PdNiGe₂ in Pmc2₁ by MACE-MPA-0 (machine-learned potential) -> formation energy per atom -0.37 eV atom⁻¹
rock-salt LiBr, (001) face, 13.5 Å thick film by HSE06@PBE -> VBM depth below vacuum 7.37 eV
SnSSe in P2/m, sheet, 1 layer by PBE+D3(BJ) -> computed band gap E_g 0.84 eV [measured: SnSSe (alloy, P-3m1): band gap = 1.59 eV (nanostructure, diffuse reflectance)]
Co₂ZrSi₂ in I4/mmm, (100) face, 5.6 Å thick film by PET-OMAD-S (machine-learned potential) -> specific surface energy 2.70 J m⁻²
CaAl2Si2, (11-20) film, about 8 Å thick by GGA-PBEsol -> E_vac − E_CBM 3.57 eV
MnZn in Pm-3m, (110) face, 8.3 Å thick film by GGA-PBEsol -> average nearest-neighbour interatomic distance 2.559 Å, slab thickness d between the centres of the outermost atoms 6.678 Å, separation of the closest pair of atoms 2.555 Å
Ta₂NbAl₉ in C2/m, (100) face, 13.6 Å thick film by GGA-PBE -> density of electronic states g(E) within roughly 0.2 eV on either side of the Fermi level 0.396 states/eV per atom
Fe3Co2Ni3 in P-4m2 by SevenNet-l3i5 (machine-learned potential) -> G_VRH 82.36 GPa, polycrystalline Young's modulus (Hill) 217.2 GPa, elastic constant C11 235.9 GPa, elastic constant C12 178.0 GPa, elastic constant C13 170.1 GPa, elastic constant C33 298.3 GPa
ordered Sc₀.₈Al₀.₂N in C2/m, (100) face, 18.0 Å thick film by optB86b-vdW -> vacuum work function 3.52 eV
ordered Ta₀.₅Nb₀.₅P₂ in Cm, (010) face, 9.7 Å thick film by revTPSS (remark: doubtful: it includes the strain energy of another functional's geometry) -> specific surface energy 2.10 J m⁻²
ordered SnSe₀.₅Te₀.₅ in R-3m, (11-20) face, 6.5 Å thick film by GGA-PBE -> vacuum work function 4.27 eV
Ga₃As₂PO₁₂ in C2 by PBE0@PBE -> computed band gap E_g 6.12 eV
chalcopyrite BeSnAs₂, germanium-on-tin substitution (GeSn), 1/8 substitution by GGA-PBEsol -> energy of substitution 0.15 eV
VW₂Si₆ in C2/m by GGA-PBEsol -> elastic Debye temperature θ_D 637.6 K
ScAl₅N₆ in Cm, neutral nitrogen monovacancy (VN) (site 1 of 6), supercell size: 36 atoms by GGA-PBEsol -> M_tot per cell 0.999 μ_B, largest local magnetic moment (spin contribution) 0.223 μ_B
HfZrCN in R3m, neutral Hf vacancy, 28-atom cell by GGA-PBE -> mean outward displacement of first-shell atoms from the defect site 0.135 Å, largest displacement of a host atom 0.155 Å
Sr2PbO4 in Pbam, neutral Sr vacancy, 28-atom cell, from the pure elements by SevenNet-l3i5 (machine-learned potential) -> E_f 7.31 eV
InTe, (110)-oriented film, ~11 Å thick, outermost In replaced by Ge by GGA-PBE -> vacuum work function 4.49 eV
Ga2AlAs3 in Cm, neutral As vacancy (next to 1 Al and 3 Ga), 30-atom cell, from the pure elements by r²SCAN -> E_f 3.99 eV
Ti2SiGe in Pmmm, In substituting for Si, 1 in 8 by r²SCAN -> density of electronic states g(E) within roughly 0.4 eV on either side of the Fermi level 0.582 states/eV per atom
In₃Sb₂As in P2₁, neutral arsenic monovacancy (VAs), 24 atoms per supercell, pure elements as reference by GGA-PBEsol (remark: doubtful: it includes the strain energy of another functional's geometry) -> E_f 2.42 eV
ordered Sb₂S₁.₅Te₁.₅, isolated sheet by GGA-PBEsol (remark: doubtful) -> E_vac − E_CBM 4.30 eV
NiSi in Pmmn, Zn substituting for Ni, under +0.75% of biaxial strain in the (001) plane, 12.5% Zn by GGA-PBE -> unit cell dimension a 3.055 Å, b-axis lattice constant 3.296 Å, length of lattice vector c 4.762 Å, ⟨d⟩ from the doped site to its 10 NNs 2.555 Å, change in cell volume per atom 1.326 %
Ga₃Al₉O₁₆N₂ in P1, small pair separation by LDA (remark: doubtful: it includes the strain energy of another functional's geometry) -> pair association energy (negative favors association) 0.319 eV